First-principles data

[PBEsol] cubic In1 Li3 (space group Fm-3m, cubic): compression modulus = 26 GPa
[PBE] InGa2PBi2 (space group I-4m2): V/N = 31 Å³/atom
[MACE-MPA-0+D3(BJ) (machine-learned potential)] trigonal Hf1 S1 Se1 (space group P-3m1, trigonal), P-3m1 atomic arrangement with 12% mixed pairs: heat of formation = -1.5 eV/atom
[LAK] tetragonal ordered Zr0.5Ti0.5N (space group P4/mmm, tetragonal): N(E) within ~0.2 eV of EF = 0.427 states/eV per atom, mean magnitude of the group velocity on the Fermi surface = 7.227 10⁵ m/s
[r2SCAN] orthorhombic O6 Pb2 Ti1 Zr1 (space group Amm2, orthorhombic): frequency of the lowest Γ-point optical mode (negative values denote imaginary frequencies) = -33.31 cm⁻¹
[SCAN] 3C-SiC (remark: without LO-TO splitting): highest Γ-point phonon frequency = 789 cm⁻¹; vs measured: highest zone-centre phonon = 797.5 cm⁻¹ (3C (zinc blende), 292 K, FTIR reflectance)
[PBEsol] rhombohedral In1 N4 Sc2 Y1 (space group R-3m, rhombohedral), -3.6% axial strain in the [0001] direction: calculated direct band gap = 1.539 eV
[PBE] WRu3 (space group R-3m): V/N = 15 Å³/atom
[HSE06@PBE] K2MgZrO4 (space group F-43m): calculated Eg = 3.4 eV
[PBEsol] CuPt-ordered Ga2PAs (space group R3m): elastic stiffness constant C33 = 159.2 GPa, elastic stiffness constant C44 = 42.46 GPa, isotropic Poisson ratio (VRH) = 0.241, HV (empirical estimate) = 7.262 GPa, polycrystalline longitudinal elastic wave velocity vl = 5.437 km s⁻¹, speed of sound (shear waves, polycrystal) = 3.174 km s⁻¹
[rev-vdW-DF2] rhombohedral C4 Si4 Sn1 Ta1 (space group R3m, rhombohedral): mass per unit volume = 5.973 g cm⁻³, average distance from each atom to its closest neighbor = 1.997 Å, cell length a = 3.089 Å, unit cell dimension c = 46.45 Å, average first-shell bond length around the Ta site = 2.673 Å
[r2SCAN] CsRbGe2Cl6 (space group Pm), +1.6% uniaxial strain along [100]: electron effective mass = 1.52 mₑ
[PET-OMat-S (machine-learned potential)] Ge1 Se1, freestanding sheet, in-plane strain: +0.75%, biaxial (remark: doubtful: it relaxed to a cell whose proportions differ from the given one's by over 8%): frequency of the lowest Γ-point optical mode (negative values denote imaginary frequencies) = 22.69 cm⁻¹
[PBE] KPb2 (space group Fd-3m): compression modulus = 23 GPa
[PBE] AlTaO4 (space group C2/m), -2.4% biaxial strain in the (001) plane: calculated direct band gap = 4.646 eV
[PBE] tetragonal C7 Hf2 Ta5 (space group I4/mmm, tetragonal), +1% axial strain in the [110] direction: N(E) within ~0.4 eV of EF = 0.292 states/eV per atom, ΔE vs. the undeformed cell = 2.140 meV per atom, uniaxial stress (+ tensile, − compressive) = 5.936 GPa